Calculated properties

With PBE+D3, we obtain for scheelite-type NaIO₄ an ε(0) of 9. Measurements on it find a static permittivity of 6.3 (scheelite structure, polycrystal, 298 K).
With B3LYP, we obtain for chalcopyrite CuInTe₂ (after r2SCAN+rVV10 structural relaxation) a computed VBM–CBM gap of 1.2 eV. In the lab, it shows a band gap of 0.95 eV (chalcopyrite, 298 K).
With DFT-r2SCAN, we obtain for hcp Tc [P63/mmc] an a of 2.736 Å and a cell length c of 4.380 Å. Experiment gives Tc (P63/mmc) a = 2.741, c = 4.398 Å (hcp, 298 K).
Calculations on tetragonal TlInTe₂ [I4/mcm] with DFT-HSE06 yield an a of 8.648 Å and a cell length c of 7.277 Å. In the lab, TlInTe2 (I4/mcm) shows a = 8.494 Å.
Calculations on C54 TiSi₂ with BLYP yield a B0 of 116 GPa. In experiments on TiSi2 (Fddd), the bulk modulus is 148.9 GPa (single crystal, Hill average of Nakamura's measured elastic constants).
With PET-OMat (a learned potential that was trained on PBE), at its own relaxed structure and not DFT's, we obtain for WCl₄ [C2/m] (remark: in space group P-1) an E_f of -0.8 eV per atom. In the lab, it shows a formation enthalpy of -443.08 kJ/mol (298 K).
With an optimally tuned hybrid with spin-orbit coupling, we obtain for scheelite-type BaMoO₄ (at the r2SCAN geometry) a computed VBM–CBM gap of 6.6 eV. In the lab, it shows an optical gap of 4.3 eV (scheelite, powder, solid-state synthesis at 900 C, crystallite size 154 nm, UV-Vis absorption).
Calculations on WOCl₄ [I4] with SCAN yield an a of 8.706 Å and a cell length c of 3.939 Å. Measurements on WOCl4 (I4) find a = 8.463, c = 3.989 Å (tetragonal, X-ray powder diffraction).
With DFT-r2SCAN, we obtain for ZrGeTe₄ [Cmc2₁] a computed VBM–CBM gap of 0.6 eV. When it is measured, the band gap is 0.5 eV (photoresponse onset).
Calculations on L12 Pd3Sn [Pm-3m] with PBE+D3 yield an a of 3.985 Å. Measurements on it find a = 3.967 Å (diffraction).
With revTPSS, we obtain for orthorhombic CoP a site-resolved spin magnetic moment of Co of 0.00 μB.
Calculations on EuSe₂ [I4/mcm] with DFT-PBE yield an E_f of -1.4 eV per atom.
Calculations on weissbergite (TlSbS₂) with DFT-HSE06 (remark: it relaxed far from the starting structure) yield a computed VBM–CBM gap of 2.1 eV. In experiments on it, the band gap is 1.56 eV (300 K, indirect, reflectivity).
With AM05, we obtain for TaCl₃ [C2/m] (remark: it relaxed far from the starting structure) an a of 6.189 Å, a length of lattice vector b of 9.782 Å, a cell length c of 9.749 Å and a ∠(a, c) of 100.58 deg.
Calculations on K₂ZnSn₂Se₆ [P4/ncc] with SCAN yield a computed minimum direct energy gap of 1.91 eV.
With DFT-r2SCAN, we obtain for In4Te3 [Pnnm] an E_f of -0.4 eV per atom. Measurements on In4Te3 (Pnnm) find a formation enthalpy of -235.5 kJ/mol (powder, 298.15 K, bomb calorimetry of the reaction with Te to InTe).
With PBE+D3, we obtain for rocksalt HfN [Fm3̄m] an E_f of -1.8 eV per atom. When it is measured, the formation enthalpy is -88.2 kcal/mol (B1, 298 K).
With MS2, we obtain for Cu3Au-type CrPt₃ a net magnetic moment μ of 0.7 Bohr magnetons per atom. Experiment gives CrPt3 (Pm-3m) a saturation moment per atom of 0.545 μB (Cu3Au type, 0 K, ordered state).
With DFT-PBEsol, we obtain for PrLuSe₃ [Cmcm] (remark: 4f levels left out) a computed VBM–CBM gap of 0.3 eV. As measured, it has a band gap of 1.56 eV (powder, diffuse reflectance).
Calculations on oldhamite (CaS) with DFT-PBEsol yield a cell volume per atom of 22 A^3/atom. Measurements on it find a volume of 23.03 Å³/atom (diffraction).
Calculations on C15 TaCo2 [Fd-3m] with BLYP yield a site-resolved spin magnetic moment of Co of 0.34 μB.
Calculations on CeRhAs [Pnma] with DFT-PBEsol yield an orientation-averaged shear modulus G of 34.3 GPa, an isotropic modulus of elasticity E of 92.4 GPa, a Poisson's ratio (polycrystalline average) of 0.347, a c11 of 77.8 GPa, a c12 of 73.1 GPa and a c13 of 101 GPa.
Calculations on L21 Co₂FeGa with PBE0 yield an a of 5.735 Å. In experiments on it, a = 5.751 Å (powder X-ray diffraction).
Calculations on B₄C [Cm] (at the r2SCAN geometry) with QSGW yield a computed minimum direct energy gap of 4.69 eV. Experimentally, B4C (icosahedral, R-3m) has a band gap of 2.0 eV.